TiTaMo₆ [P4/mmm] (under uniaxial strain of +3% in the [100] direction) was studied in SCAN, where its N(E) within ~0.2 eV of E_F equals 0.554 states/eV per atom.

ordered Si₀.₅Ge₀.₅ [R-3m] was studied in LDA, where its computed direct gap E_g,dir equals 0.812 eV.

A sheet of ScCl3 was studied in PW91, where its E_vac − E_CBM equals 4.20 eV.

Within PET-OMat-S (machine-learned potential), Mg2Pb [Fm-3m] (-1.5% biaxial strain in the (001) plane) (remark: without LO-TO splitting) is found to have a highest phonon wavenumber at q = 0 (without LO–TO splitting) of 204 cm⁻¹.

Within rev-vdW-DF2, NbReS₂Te₂ [Pmn2₁] is found to have a cell volume per atom of 22.2 Å^3/atom.

MnPO₃ [C2/m] was studied in LDA+U, where its highest spin magnetic moment among all atomic sites equals 4.483 μB.

SnGeSi6 [R3m] was studied in PBEsol, where its E_form equals 0.07 eV per atom.

Within LAK, a freestanding sheet of Hf₄S₃Te₃Se₂ is found to have an E_vac − E_VBM of 4.85 eV.

Within PET-MAD-S 1.6 (machine-learned potential), CaW₆O₁₈ [P6/mmm] (remark: without LO-TO splitting) is found to have a highest phonon wavenumber at q = 0 (without LO–TO splitting) of 941 cm⁻¹.

Within rev-vdW-DF2, α-tin selenide [Pnma] (under uniaxial strain of +1.5% in the [010] direction) is found to have a cell volume per atom of 27.5 Å^3/atom. In experiments on unstrained SnSe (Fm-3m), the volume is 27.27 Å³/atom (diffraction).

Within SevenNet-l3i5 (machine-learned potential), HfSi3O8 [C2] is found to have an E_form of -2.91 eV per atom.

Within PBE, Na₂H₂PCl [Pm] is found to have a unit-cell parameter a of 3.960 Å, a unit cell dimension b of 3.580 Å, a c-axis length of 7.928 Å, a mass density of 1.693 g cm⁻³, a mean NN distance of 2.114 Å and a cell angle beta (conventional cell) of 92.92 degrees.